{"formula": "RbCrSe2O8", "sg": "P-3", "xc": "LC-ωPBE", "magnetization M [μ_B/atom]": 0.2}
{"formula": "CuCoPtPd", "sg": "Pmmm", "xc": "r²SCAN-L", "magnetization M [μ_B/atom]": 0.7}
{"formula": "RbSmO₂", "sg": "R3̄m", "case": "[0001] axis strained uniaxially by +1.5%", "xc": "hybrid DFT (HSE06)", "magnetization M [μ_B/atom]": 1.2}
{"formula": "AgFe₂GaTe₄", "sg": "P1", "xc": "hybrid DFT (HSE06)", "remark": "not the ground state", "magnetization M [μ_B/atom]": 1.0}
{"formula": "Zr₂TaMn₃", "sg": "P4/mmm", "case": "keeping the Ti₂TaMn₃ lattice", "xc": "DFT (r2SCAN)", "remark": "doubtful: the cells may be in different spin or electronic states, so their differences needn't come from the stated change", "magnetization M [μ_B/atom]": 0.2}
{"formula": "CrNi₆Al", "sg": "P4/mmm", "xc": "AM05", "magnetization M [μ_B/atom]": 0.2}
{"formula": "ZrNi₇", "sg": "P6̄m2", "xc": "PBEsol+SOC", "magnetization M [μ_B/atom]": 0.1}
{"formula": "Fe₅CoPd₂Ni₂", "sg": "P4/mmm", "case": "biaxially strained by -2% in the (001) plane", "xc": "DFT (r2SCAN)", "magnetization M [μ_B/atom]": 1.9}
{"formula": "Sc₂IrCrO₈", "sg": "Cmmm", "xc": "PBEsol+U+SOC", "magnetization M [μ_B/atom]": 0.2}
{"formula": "Mn₃CoNi₄", "sg": "P4/mmm", "case": "under biaxial strain of +3% in the (001) plane, other dimensions fixed", "xc": "DFT (r2SCAN)", "magnetization M [μ_B/atom]": 1.9}
{"formula": "MoSbF₆", "sg": "P3̄", "xc": "r²SCANh", "remark": "not the ground state; doubtful: the cells may be in different spin or electronic states, so their differences needn't come from the stated change", "magnetization M [μ_B/atom]": 0.3}
{"formula": "wurtz-kesterite Ag₂FeSiS₄", "case": "FM configuration", "xc": "DFT-PBEsol", "magnetization M [μ_B/atom]": 0.5}
{"formula": "IrCo₅Ni₄", "sg": "P3m1", "case": "7.5 GPa", "xc": "DFT-PBEsol", "magnetization M [μ_B/atom]": 1.1}
{"formula": "NbVBr₆", "sg": "P3̄1m", "xc": "r²SCAN+D3(BJ)", "magnetization M [μ_B/atom]": 0.2}
{"formula": "BaFeS₂O₈", "sg": "P3̄m1", "case": "[0001] axis strained uniaxially by +1.5%", "xc": "DFT (r2SCAN)", "magnetization M [μ_B/atom]": 0.3}
{"formula": "NiFe", "sg": "Pm3̄m", "xc": "WC", "magnetization M [μ_B/atom]": 1.7, "experimental value": "Fe0.5Ni0.5 (alloy, Fm-3m): saturation moment per atom 1.65 μB (magnetisation)"}